Computed values

HfSnGe2O8 in Cmm2
functional: HSE06@PBE
calculated minimum vertical band gap: 3.604 eV

cubic strontium hafnate in Pm-3m
functional: GGA-PBEsol
calculated minimum vertical band gap: 4.011 eV
measured: SrHfO3 (Pnma): band gap = 6.1 eV (film, spectroscopic ellipsometry)

LaYAl2O6 in Fm-3m
functional: HSE06@PBE
calculated minimum vertical band gap: 4.893 eV

Lu2TaNbO8 in C2
functional: B3LYP
calculated minimum vertical band gap: 5.672 eV